Simulation summary

* La$_3$Au$_3$Sb$_4$ in I-43d, No. 220, gold-site silver, 1 in 12: HSEsol calculated largest gap near E$_F$ 0.963 eV, calculated occupied-unoccupied gap 0.963 eV [lab value: undoped La3Au3Sb4 (I-43d): band gap = 0.15 eV (polycrystal, optical reflectivity)]
* Zr$_2$BiAs in P6$_3$/mmc, No. 194, bismuth-site antimony, 1 in 8: r2SCAN near-Fermi-level density of states (DOS, window half-width ≈ 0.4 eV) 0.327 states/eV per atom
* Fe$_4$CoGa in P4/mmm, No. 123: BLYP near-Fermi-level density of states (DOS, window half-width ≈ 0.4 eV) 0.843 states/eV per atom, electron spin polarization in an energy window around E$_F$ -42.64 %, maximum atom-resolved spin moment 2.595 Bohr magnetons
* HgZn$_2$S$_2$Se (11-20) surface in P3m1, No. 156, 4.0 Å film: PBEsol calculated band-gap energy 1.98 eV